CaAc₂ZrTe₆ (space group P2₁/c) was studied in rev-vdW-DF2, where its E_form equals -1.39 eV per atom.
La₄Ga₃ (space group I-43d) was studied in r2SCAN, where its ρ_calc equals 6.14 g/cm^3, its formation energy ΔEcp relative to the most competing phases equals 78 meV/atom, its E_coh per atom equals 4.00 eV per atom and its DOS(EF) equals 0.88 per eV per atom.
Y2Ta3Ge4 (space group P21/c) was studied in r2SCAN, where its ρ_calc equals 10.03 g/cm^3, its formation energy ΔEcp relative to the most competing phases equals -44 meV/atom, its E_coh per atom equals 6.00 eV per atom and its DOS(EF) equals 0.43 per eV per atom.
Cs4Ag2TaSbTe8 (space group C2) was studied in r²SCAN+rVV10, where its magnetization M equals 0.00 μB per atom.
Within r²SCAN+U, CaCu₃O₄ (space group Pm-3n) is found to have a largest atomic magnetic moment of 0.59 μ_B, a Js of 0.00 T and an E(lowest non-FM order) − E(FM) of -74 meV per magnetic atom.
Within r2SCAN, Ti2HgN (space group P-3m1) is found to have a magnetization M of 0.00 μB per atom.
InGaF4 (space group Cc) was studied in r2SCAN, where its cell volume per atom equals 14.5 Å3/atom.
Within r²SCAN+U, scaled to measurement, Cs₃MgCl₅ (space group I4/mcm) is found to have a photoluminescence (PL) emission energy of divalent manganese from r2SCAN with a Hubbard U correction of 2.33 eV.
Within r²SCAN+rVV10, BeHf4Zr2Cl12 (space group P1) is found to have a cell volume per atom of 22.7 Å3/atom.
Within r2SCAN, 2-MnP₄ is found to have a cell volume per atom of 14.5 Å3/atom. Measurements on it find a volume of 14.61 Å³/atom (diffraction).
Within r2SCAN, the (301) surface of NaWO3 (space group Im-3) is found to have a surface formation energy of 1.19 J m⁻².
Rb3Mo10N15 (space group Amm2) was studied in r2SCAN, where its ρ_calc equals 6.63 g/cm^3, its E_coh per atom equals 5.17 eV per atom and its DOS(EF) equals 0.31 per eV per atom.
Within r2SCAN, SrPtO₃ (space group Pnma) is found to have an E_form of -1.73 eV per atom.
Within r2SCAN, the (103) face of TaNb₂O₆ (space group P-42₁m) is found to have a surface formation energy of 1.22 J m⁻².
Within r2SCAN, Mn4SiSe8 (space group F-43m) is found to have a magnetization M of 1.22 μB per atom.
Within r²SCAN+rVV10, La₁₂CoNi₉Ir₂Al₁₂ (space group Pm) is found to have a bulk modulus K of 72 GPa.
Within r2SCAN, the (10-11) face of LaRu₃B₂ (space group P6/mmm) is found to have a surface formation energy of 1.90 J m⁻².
The (112) face of CoB (space group I4₁/amd) (slab: large) was studied in r2SCAN, where its r2SCAN-calculated fluorine adsorption energy ΔE_F equals -0.84 eV.
Within DD-RSH-CAM, NaNdS2 (space group R-3m) (remark: 4f levels left out) is found to have a theoretical electronic band gap of 3.65 eV.
Within r2SCAN, Ti₁₂Os₁₈Ge₆H (space group C2/m) (spin polarisation off) is found to have an E_form of -0.51 eV per atom.
Within r2SCAN, ThSiSe (space group P4/nmm) is found to have a cell volume per atom of 23.9 Å3/atom.
Mg2Pt3O6(OH)4 (space group R-3) was studied in r2SCAN, where its modulus of rigidity equals 27 GPa and its Young's modulus (Y) equals 69 GPa.
Within r²SCAN+rVV10, Nb₃I₆F (space group Cmce) is found to have a theoretical electronic band gap of 0.67 eV.
Within PBEsol, the (010) face of ZrGeSi (space group Cmcm) is found to have a workfunction of 4.20 eV.